1. Sb (space group Fm-3m, #225): DFT-PBE theoretical density 7.402 g cm⁻³, nearest-neighbor distance averaged over all atoms 3.380 angstrom, a 4.781 angstrom, avg. NN distance at the Sb site (12 neighbors) 3.380 angstrom [experimental value: a = 4.61 Å (diffraction); Sb (rhombic): density 6.62 g/cm³]
2. PbH2 (space group Pnma): DFT-PBEsol theoretical density 7.460 g cm⁻³, nearest-neighbor distance averaged over all atoms 1.986 angstrom, a 5.215 angstrom, unit-cell edge length b 4.128 angstrom, c 8.652 angstrom, avg. NN distance at the Pb site (9 neighbors) 2.720 angstrom
3. SbB5N6 (space group P-6m2, #187): rVV10 theoretical density 2.937 g cm⁻³, nearest-neighbor distance averaged over all atoms 1.645 angstrom, a 2.848 angstrom, c 20.91 angstrom, avg. NN distance at the Sb site (3 neighbors) 1.645 angstrom
4. Ga4PAs2Sb (space group R3m, #160): DFT-PBEsol theoretical density 5.144 g cm⁻³, nearest-neighbor distance averaged over all atoms 2.440 angstrom, a 4.049 angstrom, c 39.67 angstrom, avg. NN distance at the Ga site (4 neighbors) 2.482 angstrom